Computed values

PBE+D3(BJ) gives Bi₄Te₂Se (space group R3̄m) an atomic volume of 32.4 A^3/atom.
r²SCAN gives Au2InScF6 (space group Fm-3m) (on the lattice of Tl2InScF6) (remark: doubtful: the gap is so narrow that the bands may be crossed or inverted) a calculated minimum direct energy gap of 0.189 eV.
PET-OMat-S (machine-learned potential) predicts that AuAgSr₂P₂ (space group P6̄m2) has a heat of formation of -0.84 eV per atom.
MACE-MPA-0 (machine-learned potential) predicts that NbMnFe4 (space group P-6m2) has a heat of formation of -0.05 eV per atom.
HSE gives Cu₂LiF₅ (space group Cmcm) (uniaxial [001] strain of +2.4%) a net magnetic moment μ of 0.25 Bohr magnetons per atom.
vdW-DF-cx gives Sn₃HfS₃Se₅ (space group Pm) (biaxially strained by -2.25% in the (001) plane, cell otherwise fixed) a calculated band gap Eg of 0.00 eV.
SevenNet-0+D3(BJ) (machine-learned potential) gives MgSiNSb (space group P3m1) (uniaxial [0001] strain of -1%) (remark: doubtful: it relaxed to a cell whose proportions differ from the given one's by over 8%) a ΔE vs. the undeformed cell of 0.548 meV per atom and an applied uniaxial stress (σ > 0 for tension) of -0.952 GPa.
GGA-PBE predicts that VFe2Sn (space group I4/mmm) (+1% biaxial strain in the (100) plane) has a density of electronic states g(E) within roughly 0.4 eV on either side of the Fermi level of 0.774 states/eV per atom, a maximum site-projected spin moment of 1.504 Bohr magnetons, a ΔE vs. the undeformed cell of 2.340 meV per atom and an average in-plane stress (tensile positive) of 2.823 GPa.
r²SCAN gives carbon (space group Fd3̄m) ((001) in-plane biaxial strain of -2%) an atomic volume of 5.5 A^3/atom. In the lab, unstrained C (Fd-3m) shows a volume of 5.67 Å³/atom (323 K, diffraction).
optB88-vdW predicts that PbYNI₂ (space group P6̄m2) (remark: doubtful) has a density of electronic states g(E) within roughly 0.2 eV on either side of the Fermi level of 0.248 states/eV per atom.
LDA gives a sheet of GeGa2Se4 (remark: doubtful) an electron work function of 5.24 eV.
MACE-MPA-0 (machine-learned potential) gives lead zirconate (space group P4mm) ((001) in-plane biaxial strain of +1.5%) an atomic volume of 15.4 A^3/atom. In experiments on unstrained PbZrO3 (Pbam), the volume is 14.27 Å³/atom (100 K, diffraction).
GGA-PBE gives Ru₃Pt₂CoFe₂ (space group Pmm2) a net magnetic moment μ of 0.75 Bohr magnetons per atom.
RPBE gives NiCo₂ZrGe₄ (space group Pm) a density of electronic states g(E) within roughly 0.2 eV on either side of the Fermi level of 0.534 states/eV per atom.
MACE-MPA-0+D3(BJ) (machine-learned potential) predicts that Zr₃GeO₈ (space group Amm2) (remark: without LO-TO splitting) has a highest Γ-point phonon frequency of 747 1/cm.
GGA-PBEsol predicts that Cr2AlB2 (space group Cmmm) (+0.5% biaxial strain in the (100) plane) has a unit-cell parameter a of 2.896 Å, a unit-cell parameter b of 11.03 Å, a c lattice constant of 2.916 Å, a ρ_calc of 5.441 g/cm^3, a nearest-neighbor distance averaged over all atoms of 2.013 Å and a minimum first-shell coordination distance d_min of Cr of 2.149 Å. When Cr2AlB2 (Cmmm) is measured, a = 2.939, b = 11.06, c = 2.971 Å (powder X-ray diffraction, on the paper's own axes).